Computed values

DFT (PBEsol) predicts that the (110) surface plane of IrMo (P4/mmm) (9.7 Å thick film) has a surface energy of 3.56 J/m². DFT (PBEsol) predicts that the (010) surface of CuVO3 (Cm) (11.0 Å film) has an electron affinity of 4.62 eV. BEEF-vdW gives a zinc dopant on a boron site (site 1 of 5) in MgB7 (#74) (sublattice concentration 1/28) a substitution energy of 3.96 eV. DFT (PBEsol) predicts that the (110) surface plane of ZnRh$_{2}$Ge (Fm$\bar{3}$m) (10.6 Å thick film) has a theoretical band gap of 0.00 eV. HISS gives beta′-MoO3 (P21/c) a theoretical widest gap near the Fermi level of 3.404 eV and a theoretical gap between filled and empty levels of 3.404 eV. When MoO3 (orthorhombic alpha-MoO3, Pnma) is measured, the band gap is 3.2 eV. HSE06 hybrid DFT predicts that the (11-20) surface of NaGeP (P63mc) (3.6 Å film) has an ionization energy of 4.02 eV. HISS predicts that the (010) surface of lithium azide (LiN3) (C2/m) (6.6 Å film) (remark: doubtful: it includes the strain energy of another functional's geometry) has a surface energy of 0.15 J/m². HSE06 hybrid DFT predicts that the (11$\bar{2}$0) surface plane of Hg$_{3}$MgS$_{3}$Se (R3m) (6.3 Å thick film) has a theoretical band gap of 2.03 eV. DFT (PBEsol) predicts that Al$_{5}$PSb$_{2}$As$_{2}$ (Cm) (remark: doubtful) has a mean electronic relative permittivity of 10.58 and a long-wavelength refractive index (mean over directions) of 3.253. HSE06 hybrid DFT predicts that the (010) surface plane of GaInAsSb (Cm) (8.6 Å thick film) has a theoretical band gap of 1.49 eV. r2SCAN+D4 gives a neutral N vacancy defect (VN) (site 3 of 6) in In$_{7}$N$_{6}$As (P1) (28-atom host supercell, chemical potentials taken from the elemental phases) a formation energy of 1.74 eV. r2SCAN meta-GGA gives CaTiP2O8 (C2/m, no. 12) a theoretical widest gap near the Fermi level of 2.766 eV and a theoretical gap between filled and empty levels of 2.766 eV. EV93 gives a neutral U vacancy in CsUAgSe3 (Cmcm) (36-atom cell) a density of states within about 0.4 eV of the Fermi level of 0.363 states/eV per atom, a spin polarisation near the Fermi level of 93.23 %, a net spin moment of the cell of 6.014 μB and a largest spin moment on one atom of 1.781 μB. r2SCAN+D3(BJ)-ATM+SOC gives a substitutional Bi impurity at the Se site (BiSe) (site 2 of 2) in NbSe$_{2}$ (P6$_{3}$/mmc) (1/32 substitution) (remark: doubtful: the cells may differ in a second way, such as a distortion that only some of them made, so their differences needn't come from the stated change) a density of states within about 0.4 eV of the Fermi level of 0.588 states/eV per atom. r2SCAN meta-GGA gives a substitutional Y impurity at the Zr site (YZr) in PdZrSi (Pnma) (1/8 substitution) a substitution energy of 0.34 eV. TASK gives Lu$_{2}$SiO$_{5}$ (P2$_{1}$/c) a theoretical widest gap near the Fermi level of 6.726 eV and a theoretical gap between filled and empty levels of 6.726 eV. When Lu2SiO5 (C2/c) is measured, the optical gap is 6.6 eV (8 K).